Calculated properties

Compound; Space group; System; Functional; Remark; Result; observed
BiRuO₃; R3c; -; PBE; -; mean density of states in a window of roughly ±0.2 eV centred on EF 0.697 states/eV per atom; -
AgMgAuSn; F-43m; -; PBE; -; "mean density of states in a window of roughly ±0.2 eV centred on EF 0.310 states/eV per atom; Fermi-surface average of vF 8.817 10⁵ m/s"; -
Ga₄Al₃N₇; R3m; -; LDA; -; me* 0.23 m0; -
SbP; -; 2D form; LDA; -; conduction band minimum below the vacuum level 3.99 eV; -
hexagonal close-packed Li; -; biaxially strained by +3.6% in the (112̄0) plane; PBE+D3; -; minimum optical phonon frequency ω_min at the Γ point (imaginary modes negative) 92.63 1/cm; -
SnSe₂; -; 2D form; LDA; -; ionization potential 6.25 eV; -
GaAl₅N₆; Amm2; -; PBEsol; -; V/N 10.0 Å3/atom; -
CaPbS₂; P4/mmm; -; GLLB-SC; -; reciprocal of the direction-averaged inverse hole effective mass 0.152 m0; -
HfZr; P6̄m2; -; MACE-MPA-0 (machine-learned potential); without LO-TO splitting; ω_max(Γ) 82 1/cm; -
InGa₂As₂Sb; P3m1; biaxially strained by +3% in the (0001) plane; PBEsol; -; "total energy per atom referenced to zero strain 16.55 meV/atom; mean in-plane stress σ∥ (positive = tensile) 3.293 GPa"; -
wurtzite GaP; -; -; GFN1-xTB (tight binding); -; V/N 22.5 Å3/atom; GaP (F-43m): volume 20.24 Å³/atom (diffraction)
calcite-type NiCO₃; -; +1% [112̄0] uniaxial strain; r2SCAN; doubtful; reciprocal of the direction-averaged inverse hole effective mass 3.381 m0; -
MgCrSi; C2; -; PBE; -; "mean density of states in a window of roughly ±0.2 eV centred on EF 0.558 states/eV per atom; spin polarization around the Fermi energy -29.48 %; maximum atom-resolved spin moment 0.725 Bohr magnetons"; -
BiIr2NbS8; Pmn21; +2% biaxial strain in the (001) plane, other dimensions held; PBE+D3(BJ); -; "total energy per atom referenced to zero strain 10.01 meV/atom; mean in-plane stress σ∥ (positive = tensile) 3.853 GPa"; -
KBiTi₂O₆; Fm3̄m; 8 GPa; PBE+SOC; doubtful; reciprocal of the direction-averaged inverse hole effective mass 1.454 m0; -
D023 HfAl3; I4/mmm; +3% biaxial strain in the (110) plane; PET-OMat-S (machine-learned potential); -; "total energy per atom referenced to zero strain 20.69 meV/atom; mean in-plane stress σ∥ (positive = tensile) 6.233 GPa"; -
h-BN; P6₃/mmc; -3% (0001) biaxial strain, out-of-plane dimension fixed; HSE06@PBE; -; computed energy gap 5.09 eV; unstrained BN (h-BN, P63/mmc): band gap 5.97 eV (approximate)
Cs₅AuSb₂; R3̄m; -; PBE; -; V/N 47.5 Å3/atom; -
Fe₂Pt₂Co₃; I4/mmm; -; PBEsol; doubtful: it includes the strain energy of another functional's geometry; formation energy from the elements -0.01 eV per atom; -
WCrN; P4/nmm; -; PBE; -; V/N 10.8 Å3/atom; -
NaGdSSe; R3m; -; MACE-MPA-0 (machine-learned potential); -; V/N 25.1 Å3/atom; -
YCI; -; sheet, +3% uniaxial strain along a shortest lattice vector; PBEsol; -; workfunction 4.45 eV; -
rock-salt CaSe; Fm-3m; +2.4% uniaxial strain along [111]; PBEsol; -; V/N 25.6 Å3/atom; -
TiSi2O6; C2; -; PBEsol; without LO-TO splitting; ω_max(Γ) 1093 1/cm; -
Pb₂TiHfO₆; Amm2; -; revPBE; doubtful; me* 1.06 m0; -
ScZnInO₄; R3m; biaxially strained by +0.5% in the (0001) plane; rev-vdW-DF2; -; V/N 13.0 Å3/atom; -
Na2H2AsI; Pm; -; MACE-MPA-0 (machine-learned potential); doubtful: it relaxed to a cell whose proportions differ from the given one's by over 8%; V/N 22.8 Å3/atom; -
TiZn₂; Fd3̄m; -; LDA; -; "elastic stiffness constant C44 95.70 GPa; maximum atom-resolved spin moment 0.711 Bohr magnetons; Poisson's ratio from the Hill-averaged bulk and shear moduli 0.243; longitudinal wave velocity of the polycrystalline aggregate 6.214 km/s; aggregate shear-wave velocity VS 3.621 km/s; θD from the mean sound velocity 497.1 K"; -
SiGe; I-4m2; -; LAK; -; V/N 17.1 Å3/atom; -
8H-SiC; P63mc; -; PET-MAD-S 1.6 (machine-learned potential); -; formation energy from the elements -0.34 eV per atom; SiC (cubic, beta, F-43m): formation enthalpy -65.3 kJ/mol, or -0.338 eV/atom (298.15 K)
MgCu₃O₄; P3m1; -; PBE; doubtful: it includes the strain energy of another functional's geometry; formation energy from the elements -0.87 eV per atom; -
B1 ZnO; -; biaxially strained by -3% in the (110) plane; PBE; doubtful; computed energy gap 0.72 eV; unstrained ZnO (phase not stated): band gap 3.37 eV (bulk literature value)